Calculated properties

According to r2SCANh, In₂GeSe₄ in No. 23 has a cell volume per atom of 30.5 Å³/atom.
At the r2SCANh level, Sr₈GaHf₇N₁₆ in No. 12 (NM calculation) shows a cell volume per atom of 14.1 Å³/atom.
At the r²SCAN level, Sr₂AlGe₃ in No. 156 shows a cell volume per atom of 25.6 Å³/atom.
At the r²SCAN level, Hg3In2S6 in R3 shows a cell volume per atom of 26.4 Å³/atom.
At the r²SCAN level, Na3Au2Sn in Fd-3m shows a cell volume per atom of 23.6 Å³/atom.
According to r2SCAN+rVV10, Rb₃BP₂ in No. 15 has a cell volume per atom of 31.8 Å³/atom. Experiment gives it a volume of 32.33 Å³/atom (diffraction).
At the r²SCAN level, La₃Rh₇Pd₂ in No. 166 shows a cell volume per atom of 18.2 Å³/atom.
According to r²SCAN, PuSn2 in I41/amd has a cell volume per atom of 26.2 Å³/atom.
According to r²SCAN, LiSc₂O₃ in No. 71 has a cell volume per atom of 10.3 Å³/atom.
At the r²SCAN level, Y₃Ge₂ in No. 127 shows a cell volume per atom of 24.5 Å³/atom.
At the HSE06+D3 level, Pb₃SnTe₄ in No. 166 shows a cell volume per atom of 32.1 Å³/atom.
According to r²SCAN, Tl₃Mo₁₅Se₁₉ in No. 11 has a cell volume per atom of 23.0 Å³/atom.